First-principles data

Task: estimate the DD-RSH-CAM+SOC result for InAlTeS5 [P1].
Answer: theoretical band gap 2.58 eV

Task: estimate the r2SCAN result for CoMnBaP2 [I-4m2] (remark: doubtful: the cells may be in different spin or electronic states, so their differences needn't come from the stated change).
Answer: volume 17.9 Å³ per atom

Task: estimate the PBEsol result for PbNi2Sn2O7 [I4/mmm] (remark: not the ground state).
Answer: volume 11.9 Å³ per atom

Task: estimate the r2SCAN+rVV10 result for MnCaBrCl5 [P1].
Answer: mean electron effective mass 1.40 electron masses

Task: estimate the PBEsol result for 4H-SiC [P63mc] (-1% biaxial strain in the (10-10) plane) (remark: without LO-TO splitting).
Answer: highest zone-center phonon frequency 928 cm⁻¹
Measurements on unstrained SiC (3-layer polytype, F-43m) find a highest zone-centre phonon of 795 cm⁻¹ (Raman).

Q: What does r2SCAN give for TiPbO3 [Imma]?
A: The mean electronic relative permittivity is 6.984 and the long-wavelength refractive index (mean over directions) is 2.643.
Experiment gives TiPbO3 (P4mm) an electronic permittivity of 6.25. Experiment gives TiPbO3 (tetragonal, P4mm) a refractive index of 2.75 (at 589 nm).

Task: estimate the mBEEF result for KCsSe [F-43m].
Answer: volume 45.4 Å³ per atom

Q: What does LDA give for SnAgPt2 [Fm-3m]?
A: The volume is 16.2 Å³ per atom.

Q: What does MVS give for ZnCdCaO3 [P21/m]?
A: The theoretical band gap is 2.24 eV.

Task: estimate the LDA+U result for TiO3 [P6322] (on the lattice of IrO3) (remark: doubtful: the run may have ended in a false, metastable or unconverged electronic or spin state).
Answer: net magnetic moment 0.00 μB per atom

Task: estimate the PET-MAD-S 1.6+D3(BJ) (machine-learned potential) result for Ca3WO6 [C2/m] (-1.5% uniaxial strain along [100]).
Answer: volume 12.8 Å³ per atom
In the lab, unstrained Ca3WO6 (P21/c) shows a volume of 12.91 Å³/atom (diffraction).

Task: estimate the PBEsol result for Ni2YMg2 [I4/mmm].
Answer: lowest optical phonon at the zone centre (negative if imaginary) 107.4 cm⁻¹

Q: What does PBEsol give for AlIr2HfSr [I-4m2]?
A: The elastic constant C33 is 203.4 GPa, the elastic constant C44 is 37.36 GPa, the Drude plasma energy (mean over directions) is 3.630 eV, the Drude plasma energy (in the basal plane) is 3.546 eV, the Drude plasma energy (along c) is 3.791 eV and the resistivity times mean free path, ρλ (mean over directions) is 17.80 10⁻¹⁶ Ω m².

Task: estimate the Stillinger-Weber (force field) result for wurtzite CdS (under +0.75% shear between [0001] and [1-100]) (remark: without LO-TO splitting).
Answer: highest zone-center phonon frequency 384 cm⁻¹
In the lab, CdS (F-43m) shows a highest zone-centre phonon of 246 cm⁻¹ (film, 4.1 nm, 100 K, in situ resonant Raman).

Q: What does r2SCAN give for K2RbFrOI2 [I4mm]?
A: The theoretical band gap is 1.66 eV.

Task: estimate the HSE06 result for BaCuZnIn [R3m].
Answer: lowest optical phonon at the zone centre (negative if imaginary) 57.80 cm⁻¹

Q: What does rMS-RPBEl give for Ga2In2PSb3 [P3m1] (remark: doubtful: the cell isn't fully relaxed)?
A: The theoretical band gap is 0.00 eV.

Task: estimate the PBEsol result for Rh3Ir [Cmmm].
Answer: theoretical band gap 0.00 eV

Q: What does r2SCAN+D3(BJ) give for cotunnite-type ZrO2 (remark: without LO-TO splitting)?
A: The highest zone-center phonon frequency is 698 cm⁻¹.
Experiment gives ZrO2 (monoclinic, P21/c) a highest zone-centre phonon of 753 cm⁻¹ (powder, Raman spectroscopy).

Q: What does BEEF-vdW give for SnMg2SiAs4 [I-4]?
A: The formation energy is -0.31 eV per atom.

Task: estimate the r2SCAN result for Zn2SiS4 [Fd-3m].
Answer: hole mass (harmonic mean over directions) 0.530 m_e and highest zone-centre vibration of the computed cell 435.0 cm⁻¹

Task: estimate the PBEsol result for MgPd2Pt [P4/mmm].
Answer: volume 14.9 Å³ per atom

Q: What does PBEsol give for NiScAs [F-43m] (-1% equibiaxial strain in (001))?
A: The energy relative to the unstrained cell is 2.606 meV/atom and the mean in-plane stress, positive in tension is -2.518 GPa.

Q: What does r2SCAN+SOC give for Ga5BN6 [P3m1]?
A: The formation energy is -0.56 eV per atom.